In the lab, BN (hexagonal (h-BN), P63/mmc) shows a smallest direct gap of 6.4 eV (film, 300 K, photocurrent spectroscopy). GW (G0W0@PBE) gives rhombohedral boron nitride a calculated smallest direct gap of 6.369 eV.
MACE-MPA-0 (machine-learned potential) gives a sheet of ReSeTe a lowest optical phonon at the zone centre (negative if imaginary) of 108.0 cm⁻¹.
PBEsol gives SiGe [Cm] (1.5 GPa) a volume of 21.1 Å³/atom.
PBE gives In$_{2}$GaP$_{3}$ [I$\bar{4}$m2] a volume of 24.5 Å³/atom.
PBE0 predicts that YSc4N5 [C2/m] (+2% biaxial strain in the (001) plane, other dimensions held) has a calculated band gap of 1.64 eV.
PBE+D3(BJ) predicts that Hf3TiTe8 [P2/m] (+0.75% biaxial strain in the (001) plane) has a calculated band gap of 0.00 eV.
PBEsol predicts that strontium bismuth copper oxide (SrBiCuO₃) [Cmcm, orthorhombic] has a calculated band gap of 1.35 eV.
EAM (force field) predicts that Pd$_{3}$PtNi$_{8}$ [C2/m] has a bulk modulus of 174 GPa.